Computed values

Formula  Symmetry  Functional  Volume [Å³/atom]  observed
CaMg6Sr5  #71  r2SCAN meta-GGA  36.0  -
ZrAl5  Cmmm  r2SCAN meta-GGA  16.9  -
Nb2Ru  #164  r2SCAN meta-GGA  16.4  -
Br6KPuZn  #163  r2SCAN+U  35.1  -
C12H10Br4Hg2N4  P-1  r2SCAN+rVV10  13.6  volume 13.71 Å³/atom (100 K, diffraction)
CoVSe4  Pmn21  r2SCAN+rVV10  19.4  -
GeSi2Ti3Zr3  #189  r2SCAN meta-GGA  17.8  -
Ca2RhPt3Ge4  P-4m2  r2SCAN meta-GGA  18.4  -
RbLi2AsSe4  I-42m  r2SCAN+rVV10  26.4  -
AlMnNi14  #123  r2SCAN meta-GGA  10.8  -
In3Sc2Zn  #69  r2SCAN meta-GGA  21.2  -
RbCrS2  R-3m  r2SCAN meta-GGA  21.6  -
CsInF4·2H2O  #15  r2SCAN meta-GGA  13.4  -
IrLa3Pd  #2  r2SCAN meta-GGA  29.4  -
Pd12Cu3Zn  P4/mmm  r2SCAN meta-GGA  14.2  -
NiPdSi2  #11  r2SCAN meta-GGA  13.4  -
CoNbRh2  #123  r2SCAN meta-GGA  13.9  -
F7Rb2Tc  #59  r2SCAN meta-GGA  18.0  -
CaMg3Zn  #11  r2SCAN meta-GGA  24.3  -
C4H16I4N2O2Sn  #14  r2SCAN+rVV10  13.4  volume 13.93 Å³/atom (296 K, diffraction)
rubidium tetrachlorocuprate  #123  r2SCAN+rVV10  31.6  Rb2CuCl4 (Cmce): volume 28.70 Å³/atom (diffraction)
LaMnO4  #14  r2SCAN+U  13.7  -
RbPaAs2  R-3m  r2SCAN+rVV10  31.0  -
Li3NpPu2Se6  #12  r2SCAN meta-GGA  24.6  -
CoGa2Hf6  #189  r2SCAN meta-GGA  19.1  -
CuSb2  #164  r2SCAN+rVV10  22.5  -
B4Ru5Sr2  #69  r2SCAN meta-GGA  14.5  -
CrFe7Al4  P-3m1  r2SCAN meta-GGA  12.3  -
AgAu3Sn3  #148  r2SCAN meta-GGA  23.7  -
As2Ba4O  #11  r2SCAN+rVV10  34.1  -
AsSb2Te3Y6  #12  r2SCAN+rVV10  28.5  -
Tl2AcPuO6  C2/m  r2SCAN+U  17.6  -